Simulation summary

MnFe2B4 (Immm) by r2SCAN+DMFT at 600 K with a fixed double counting, paramagnetic → gap in the paramagnetic DMFT spectral function 0.0 eV, maximum instantaneous local moment along a single axis (DMFT) 2.14 μ_B, largest persistent on-site moment along one axis in the paramagnetic DMFT solution 1.07 μ_B
monoclinic Cr1 Cs1 O7 V2 (P2/c) by r2SCAN+U → atomic volume 13 Å³ per atom
monoclinic In1 S3 Sb1 (P21/m) by HSE06 → calculated band gap 1.4 eV
monoclinic B2 Fe6 Ge1 (C2/m), double counting: fixed, bands: r2scan, kelvin: 600 by r2SCAN+DMFT at 600 K with a fixed double counting → magnetic-ion contribution to the states at the poorer edge of the DMFT gap (0 if there is no gap or a wide band sets it) 0.00 %
orthorhombic Cu3 La2 Ni1 (Imm2), double counting: fixed, bands: r2scan, kelvin: 600 by r2SCAN+DMFT at 600 K with a fixed double counting → magnetic-ion contribution to the states at the poorer edge of the DMFT gap (0 if there is no gap or a wide band sets it) 0.00 %
Y5Mo2O12 (C2/m) by r²SCAN → calculated min. direct gap 0.47 eV
tetragonal As4 Mg2 Si1 Sn1 (I-4) by r2SCAN+rVV10 → density 4.08 g/cm³, decomposition energy (negative if stable) 3 meV atom⁻¹, cohesive energy 3.42 eV per atom
tetragonal Bi1 In3 Te2 (I4/mmm) by r2SCAN+rVV10 → bulk modulus B 49 GPa
rhombohedral S1 Se4 Zn5 (R3m) by HSE06 → calculated band gap 2.4 eV; vs expt.: ZnS0.2Se0.8 (P63mc): band gap = 2.84 eV (nanostructure, UV-vis absorption edge)
half-Heusler MgNiBi (111) surface, non-spin-polarized by r²SCAN → surface energy σ 0.9 J/m²
orthorhombic As2 Ga2 K3 (001) surface (Immm) by r²SCAN → surface energy σ 0.2 J/m²
orthorhombic Ba2 P2 Zn1 (Ibam) by r2SCAN+rVV10 → calculated band gap 0.8 eV
cubic Bi12 O20 Zr1 (I23) by HSE06 → Heyd–Scuseria–Ernzerhof (HSE06) bulk modulus B 53 GPa, HSE06 shear modulus G 28 GPa, modulus of elasticity (HSE06) 71 GPa
tetragonal Ag4 S5 Te1 (I4/m) by derived from VASP (r2SCAN) and from the RPA on formation and cohesion (on r2SCAN's orbitals) → formation energy difference (RPA − DFT) 0.092 eV per atom
MgSiAsP (I212121) by HSE06 → calculated min. direct gap 1.89 eV
NiAs-type TiSb by r²SCAN → bulk modulus B 94 GPa
cubic B12 H12 Rb2 (Fm-3) by diffusion Monte Carlo on cohesion (with LDA's fixed nodes, against r2SCAN) → cohesive energy correction ΔE_coh from diffusion quantum Monte Carlo -0.05 eV per atom
tetragonal As1 Ca1 Ni2 Si1 (I4mm) by r²SCAN → density 5.55 g/cm³, decomposition energy (negative if stable) 118 meV atom⁻¹, cohesive energy 4.50 eV per atom, DOS(EF) 0.61 per eV per atom
columbite-type MgNb2O6 by the RPA on two polymorphs (on r2SCAN's orbitals) → energy above the other polymorph in the random phase approximation -53 meV atom⁻¹
LaThSi3 (Cmcm) by r²SCAN → calculated band gap 0.0 eV
rhombohedral Au1 Mg4 Rh3 (01-18) surface (R-3m) by r²SCAN → surface energy σ 1.6 J/m²
orthorhombic Cd1 H2 I1 N1 (Pmma) by HSE06 → calculated band gap 3.4 eV
trigonal H6 La1 Mg1 Na1 (P3) by HSE06 → calculated min. direct gap 4.39 eV
hexagonal Mg1 Tm1 Zn1 (P-62m) by r2SCAN+rVV10 → density 6.69 g/cm³, DOS(EF) 0.64 per eV per atom